Computed values

compound, space group, functional, cell volume per atom [Å³ per atom], lab value
Zr3ScIr6In4, Pm, r²SCAN, 18.8, -
Hf2C, P-3m1, r²SCAN, 16.5, -
Cu2GeSTe2, Imm2, PET-MAD-S 1.6 (machine-learned potential), 23.8, -
HgZnSSe, Pm, Stillinger-Weber (force field), 23.8, -
CsNaPo, P4/nmm, PET-MAD-S 1.6 (machine-learned potential), 42.5, -
HfSn2S2Se4, C2/m, HSE06+D3, 25.6, -
Ti9AlGa5, Cm, PET-OMat-S (machine-learned potential), 16.3, -
K2LiInAs2, Cmce, r²SCAN, 26.8, volume = 26.55 Å³/atom (diffraction)
SrAuZn2Sn, I4mm, SevenNet-l3i5 (machine-learned potential), 23.7, -
Ba2PbNb2O8, R-3m, r²SCAN, 17.1, -
WMoGe2Si2, P4/mmm, PET-OMAD-S (machine-learned potential), 14.1, -
SnWS3Se, C2/m, rev-vdW-DF2, 21.7, -
SnMoPtSe6, Cm, rev-vdW-DF2, 22.9, -
BaBi2O6, Fddd, HSE06, 17.2, -
Ta2MoS5Se, Cm, r2SCAN+D3(BJ), 19.2, -
ScNbSi, I4/mmm, r²SCAN, 18.5, -